When cubic zinc telluride (+4.5% shear strain between [001] and [110]) is calculated with HSE06, the calculated minimum direct energy gap is 2.061 eV. Experimentally, unstrained ZnTe (F-43m) has a band gap of 2.3 eV (bulk). When AlHBr (Immm, no. 71) (on the lattice of TlHBr) is calculated with HISS, the calculated minimum direct energy gap is 2.696 eV. We ran evGW0@r²SCAN on PdTeO3 (P21/m) and found that its calculated minimum direct energy gap is 2.334 eV. We ran LDA on Cs2SrZn2S4 (C2/m) and found that its calculated minimum direct energy gap is 2.061 eV. When YAlN2 (P3m1) (+3% uniaxial strain along [1-100]) is calculated with HSE06, the calculated minimum direct energy gap is 3.368 eV. When In3Al2P2Sb3 (R3m, no. 160) is calculated with HSE06, the calculated minimum direct energy gap is 0.327 eV. When zircon-type lutetium orthovanadate is calculated with DD-PBE0, the calculated minimum direct energy gap is 4.940 eV. In experiments on it, the band gap is 3.79 eV (normal-incidence reflectance maximum). When Pb2ZnSn2S5 (R-3m) (on the lattice of Pb2CdSn2S5) is calculated with r2SCAN, the calculated minimum direct energy gap is 0.363 eV. We ran HSE06 on SrMg5Bi4 (P-3m1, no. 164) and found that its calculated minimum direct energy gap is 0.629 eV. When BN (boron nitride) (F-43m, no. 216) (-2.4% uniaxial strain along [001]) is calculated with Hartree-Fock, the calculated minimum direct energy gap is 19.16 eV. Experiment gives BN (hexagonal (layered), P63/mmc) a smallest direct gap of 6.42 eV (film, 300 K, photocurrent excitation spectroscopy). When MgSiO3 (R3c) (at 4.5 GPa) is calculated with BLYP+D3(BJ), the calculated minimum direct energy gap is 6.081 eV. In experiments on MgSiO3 (enstatite, Pbca) at ambient pressure, the band gap is 8.8 eV (300 K, normal-incidence specular reflectance). We ran mBEEF on Sr2TeBr2 (R-3m) (+1.5% uniaxial strain along [0001]) and found that its calculated minimum direct energy gap is 4.031 eV. We ran DD-RSH-CAM on PbB2HfO6 (R-3, no. 148) and found that its calculated minimum direct energy gap is 7.239 eV. When AgIrS2 (R-3m) is calculated with r²SCAN0, the calculated minimum direct energy gap is 3.062 eV. When InSbF6 (C2/m) is calculated with HSE06, the calculated minimum direct energy gap is 4.905 eV. We ran WC on InAl3AsSb3 (Cm, no. 8) and found that its calculated minimum direct energy gap is 0.402 eV. We ran WC on NaScSeTe (R3m, no. 160) and found that its calculated minimum direct energy gap is 1.259 eV. When CsCdTlCl6 (P312) (+1.5% biaxial strain in the (0001) plane, other dimensions held) is calculated with rev-vdW-DF2, the calculated minimum direct energy gap is 2.116 eV. We ran LDA (VWN) on RbCaSbI6 (P312, no. 149) and found that its calculated minimum direct energy gap is 2.522 eV. When monoclinic Ba2BiTaO6 is calculated with DD-RSH-CAM, the calculated minimum direct energy gap is 4.309 eV. Experiment gives Ba2BiTaO6 (R-3) a band gap of 3.2 eV (film, 40 nm, optical absorption). We ran HSE06 on YInO3 (P63/mmc) and found that its calculated minimum direct energy gap is 3.979 eV. We ran HSEsol on CaSrGe (F-43m) and found that its calculated minimum direct energy gap is 0.886 eV. We ran HSE06 on ordered AlP0.75Sb0.25 (P3m1, no. 156) and found that its calculated minimum direct energy gap is 1.075 eV. When CsHf2N3 (P-3m1, no. 164) is calculated with DSH, the calculated minimum direct energy gap is 2.933 eV.